First-principles data

2H-ScCuO2 [P63/mmc], +2.4% biaxial strain in the (10-10) plane, other dimensions held; PBEsol; wavenumber of the lowest-lying optical phonon at the Brillouin zone centre (negative if imaginary) 63.53 1/cm
ordered InP0.25As0.75 [P-43m], -0.8% uniaxial strain along [111]; r²SCAN; V/N 28 Å^3/atom
Li2PbNSb [P4/mmm]; PBE+D3(BJ); density of electronic states g(E) within roughly 0.2 eV on either side of the Fermi level 0.583 states/eV per atom
TiWSi4 [F222]; PBE; a-axis lattice constant 4.687 angstrom; lattice constant b 8.307 angstrom; unit cell dimension c 8.562 angstrom; mass per unit volume 6.855 g cm⁻³; mean distance to the closest neighbouring atom 2.515 angstrom
Zr2N2O [I4/mmm]; vdW-DF; V/N 18 Å^3/atom
trigonal selenium [P3221]; revPBE+D3(BJ); polycrystalline shear modulus in the Voigt-Reuss-Hill approximation 24.66 GPa; Young's modulus E in the Hill approximation 59.80 GPa; c11 48.73 GPa; c12 10.51 GPa; c13 32.64 GPa [experimental value: shear modulus = 6.46 GPa (gray), Young's modulus = 23.4 GPa (hexagonal, isotropic average of single-crystal elastic constants, ultrasonics), C11 = 18.7 GPa (hexagonal, single crystal, 300 K), C12 = 6.6 GPa (single crystal), C13 = 26.2 GPa (hexagonal, single crystal, 300 K)]
hcp Al [P63/mmc], -0.8% biaxial strain in the (0001) plane; PBE; V/N 16 Å^3/atom [experimental value: unstrained Al (Fm-3m): volume = 16.60 Å³/atom (diffraction)]
Sn2CGe [P3m1]; MACE-MPA-0 (machine-learned potential); polycrystalline shear modulus in the Voigt-Reuss-Hill approximation 23.89 GPa; Young's modulus E in the Hill approximation 63.88 GPa; c11 90.95 GPa; c12 45.67 GPa; c13 50.48 GPa; c33 120.0 GPa
PbSnO2 [P4mm], +1% uniaxial strain along [001]; PBE+D3(BJ); effective mass of electrons 0.27 m₀
CoAg3 [Pmm2]; PBE; density of electronic states g(E) within roughly 0.2 eV on either side of the Fermi level 1.028 states/eV per atom; ⟨vF⟩ 2.515 10⁵ m/s; spin polarisation near the Fermi level -73.31 %; largest local spin magnetic moment μ_spin 1.800 μB
zinc metastannate [R3c], +3% biaxial strain in the (0001) plane; r²SCAN; effective mass of electrons 0.20 m₀
β-MoB [Cmcm]; PBEsol; V/N 10 Å^3/atom [experimental value: MoB (I41/amd): volume = 10.23 Å³/atom (diffraction)]
InGa2Al3P6 [Cm]; PBEsol; ΔEf -0.4 eV/atom
TaNbO5 [Pmn21], -0.5% uniaxial strain along [010]; LDA; a-axis lattice constant 3.814 angstrom; lattice constant b 3.848 angstrom; unit cell dimension c 12.92 angstrom; mass per unit volume 6.199 g cm⁻³; mean distance to the closest neighbouring atom 1.891 angstrom; min. Nb–1NN distance 1.821 angstrom
CdI2-type hafnium diselenide, -1.5% biaxial strain in the (0001) plane; SevenNet-0+D3(BJ) (machine-learned potential); V/N 24 Å^3/atom
Hg2CdSeTe2 [I-4m2]; HSE06; calculated bandgap energy 0.2 eV
Mn2OSe [C2], on the lattice of Cu2OSe; r²SCAN; magnetic moment per atom 2.0 μB/atom
Bi3Sb [Pm], +0.75% uniaxial strain along [001]; HSEsol; calculated bandgap energy 0.0 eV
SrPbHfTiO6 [I-4]; SevenNet-l3i5 (machine-learned potential); V/N 13 Å^3/atom
BaMnSb [Pnma]; PBE; V/N 29 Å^3/atom
PdLi3 [Pm-3m]; WC (remark: doubtful); ⟨vF⟩ 7.544 10⁵ m/s
ZrTaNb2N4 [P3m1]; r²SCAN; calculated bandgap energy 0.0 eV
HfZr2GeO8 [Amm2]; MACE-MPA-0 (machine-learned potential); V/N 11 Å^3/atom
Li2CrO3 [C2/c]; PBE+U; a-axis lattice constant 9.075 angstrom; lattice constant b 5.826 angstrom; unit cell dimension c 5.347 angstrom; conventional-cell β 118.7 deg
Ag2BiNbO6 [R-3]; PBE; ΔEf -1.2 eV/atom
CsSnClI2 [Pmmm]; HSE06; calculated bandgap energy 2.2 eV
thorium hexaboride [Pm-3m], +1.6% biaxial strain in the (001) plane, other dimensions held; PBEsol; wavenumber of the lowest-lying optical phonon at the Brillouin zone centre (negative if imaginary) 162.9 1/cm
Sc2GaAlN4 [P3m1], at 3 GPa; HSE06; calculated direct gap Eg,dir 3.695 eV
ordered Mg0.4Cd0.2Zn0.4O [Imm2]; vdW-DF-C09; ΔEf -2.0 eV/atom
Hf2ZrO6 [P-3m1]; r²SCAN; effective mass of electrons 1.12 m₀
SrAl2TiO6 [P4/mmm]; MACE-MPA-0 (machine-learned potential) (remark: without LO-TO splitting); highest phonon wavenumber at q = 0 (without LO–TO splitting) 875 1/cm
GaAl5PSb4As [Pm], -0.75% biaxial strain in the (100) plane; PBE; maximum first-shell Al–neighbour separation r_max 2.705 angstrom; out-of-plane strain normal to (100) 0.483 %